First-principles data

Cd2 Se1 Te1 [R3m, No. 160], +1% biaxial strain in the (0001) plane by r2SCAN+rVV10 → atomic volume 31.8 A^3/atom
ZnGa6SiN8 [Pm] by PET-OMat-S (machine-learned potential) → atomic volume 11.5 A^3/atom
Ba2AlTaO6 [P4/mmm], +1% biaxial strain in the (001) plane by DFT-PBEsol → atomic volume 13.0 A^3/atom
N5 Nb2 Ru2 Zr1 [Imm2, No. 44] by DFT-PBE → atomic volume 10.6 A^3/atom
ZrGeSi4N8 [R3m], +2% biaxial strain in the (11-20) plane by GFN1-xTB (tight binding) → atomic volume 10.0 A^3/atom
Cu1 I1 Li2 S3 Te1 [Cm, No. 8] by PET-MAD-S 1.6 (machine-learned potential) → atomic volume 23.7 A^3/atom
MnO2 [P42nm], -1% biaxial strain in the (001) plane by PET-OMat-S+D3(BJ) (machine-learned potential) → atomic volume 9.5 A^3/atom [expt.: unstrained MnO2 (P42/mnm): volume = 9.30 Å³/atom (diffraction)]
Ni1 Pt2 Si4 Ti1 [Pm, No. 6] by DFT-PBEsol → atomic volume 14.5 A^3/atom